How well do first-principles methods describe Er2Si2O7 (P21/c)?

### Density
| source | value | notes |
|---|---|---|
| HSE06 | 6.01 g/cm³ | calculated |
| r²SCAN+rVV10 | 6.08 g/cm³ | calculated |
| r2SCAN | 6.03 g/cm³ | calculated |
| experiment | 5.98 g/cm³ | X-ray density |
| experiment | 5.93 g/cm³ | type D (monoclinic), powder, X-ray density |
| experiment | 5.85 g/cm³ | directly measured density |
| experiment | 5.82 g/cm³ | type D (monoclinic), powder, 293 K, pycnometer |

### Volume
| source | value | notes |
|---|---|---|
| HSE06 | 12.62 Å³/atom | calculated |
| r2SCAN | 12.58 Å³/atom | calculated |
| r²SCAN+rVV10 | 12.48 Å³/atom | calculated |
| experiment | 12.69 Å³/atom | diffraction |

### Young's modulus
| source | value | notes |
|---|---|---|
| r²SCAN+rVV10 | 184 GPa | calculated |
| r2SCAN | 185 GPa | calculated |
| experiment | 144 GPa | polycrystal, nanoindentation |